Calculated properties

DFT-PBEsol predicts that AgSrTeF in #129 has a formation energy from the elements of -2.0 eV atom⁻¹.
PBEsol on HSE06 bands + SOC predicts that rock-salt SrSe in #225 has a spherically averaged electron mobility μ_n (300 K) of 52.05 cm2/V·s, an electron mobility μ_e in the loading direction at T = 300 K of 52.05 cm2/V·s and an average electron mobility perpendicular to the stress at 300 K of 52.05 cm2/V·s.
GW (G0W0 from PBE) gives RbICl2 in #166 a calculated minimum direct band gap of 4.647 eV.
DFT-PBE predicts that B2 CdAg (remark: without LO-TO splitting) has a highest Γ-point phonon frequency of 135 cm⁻¹.
AM05 predicts that hcp Y in P63/mmc (at 3 GPa) has a density of states within about 0.2 eV of the Fermi energy of 1.881 states/eV per atom and an avg. Fermi velocity v_F of 2.688 10⁵ m/s.
DFT (LDA) predicts that ZnTe has a volume per atom of 27 Å3/atom. Experiment gives it a volume of 28.08 Å³/atom (diffraction).
DFT-PBEsol predicts that K4I3Br in #221 has a VRH shear modulus G of 6.47 GPa, an E_VRH of 16.61 GPa, a max. Γ phonon freq. (computed cell) of 119.2 cm⁻¹, a ΔH_mix relative to KI (Fm-3m) and KBr (Fm-3m) of 12.10 meV per atom, a ν_H of 0.283 and a polycrystalline longitudinal sound velocity of 2.630 km s⁻¹.
PET-OMAD-S (machine-learned potential) gives ScCu2 in I4/mmm (remark: without LO-TO splitting) a highest Γ-point phonon frequency of 266 cm⁻¹.
DFT-PBE gives NbTiC2 in #129 (2 + 2 superlattice) a volume per atom of 11 Å3/atom.
PET-OMAD-S (machine-learned potential) gives rock-salt CsF in Fm-3m a volume per atom of 26 Å3/atom. When it is measured, the volume is 27.11 Å³/atom (diffraction).
HSE06@PBE predicts that rock-salt RbCl (at 2 GPa) has a calculated band gap of 6.7 eV. Experimentally, RbCl (rocksalt, Fm-3m) at ambient pressure has a band gap of 8.2 eV (80 K, direct, Γ15(3/2)-Γ1 interband threshold, optical absorption).
PBE0 predicts that α-AlH3 (at 10 GPa) has a calculated band gap of 4.9 eV. As measured, AlH3 (R-3c) at ambient pressure has an optical gap of 3.72 eV (powder, UV-vis diffuse reflectance absorption edge).